Q: What does HSE06 hybrid DFT give for the tetragonal CaFePN (100) surface in P4/nmm (7.3-Å-thick slab)?
A: The calculated band gap Eg is 0.00 eV.

Q: What does DFT-LDA give for a (010) film of VMo₂ (slab thickness ca. 11 Å, Miller indices {110} referred to the underlying cubic lattice)?
A: The calculated band gap Eg is 0.00 eV.

Task: estimate the HSE06 hybrid DFT result for the (100) surface of CaO3 in Aea2 (11.3 Å film).
Answer: calculated band gap Eg 4.57 eV

Q: What does HSE06 hybrid DFT give for NbCo4Ag in F-43m?
A: The calculated band gap Eg is 0.00 eV.

Task: estimate the HSE12s result for tetragonal LaRhGa in P4/nmm.
Answer: calculated band gap Eg 0.00 eV

Task: estimate the EV93 result for tetragonal MgTi₂Ga₂ in P4/mbm.
Answer: calculated band gap Eg 0.00 eV

Q: What does HSE06 hybrid DFT give for the (100) surface of ScRhAu2 in I-4m2 (4.0 Å film)?
A: The calculated band gap Eg is 0.00 eV.

Q: What does HSE06 hybrid DFT give for the monoclinic NdH₂O₂Cl (010) surface in P2₁/m (3.8-Å-thick slab)?
A: The calculated band gap Eg is 5.66 eV.

Q: What does HSE06 hybrid DFT give for trigonal InGaSb₂ in P3m1?
A: The calculated band gap Eg is 0.00 eV.
When Ga0.5In0.5Sb (alloy, F-43m) is measured, the band gap is 0.43 eV.

Q: What does MVS give for tetragonal holmium orthovanadate in I4₁/a?
A: The calculated band gap Eg is 2.56 eV.
When HoVO4 (I41/amd) is measured, the band gap is 3.79 eV (optical absorption).

Q: What does LDA (VWN) give for hexagonal CrMoPt₆ in P6̄m2?
A: The calculated band gap Eg is 0.00 eV.

Q: What does BEEF-vdW give for the rhombohedral BaIr₂PdGa₄ (112̄0) surface in R3̄m (6.4-Å-thick slab)?
A: The calculated band gap Eg is 0.00 eV.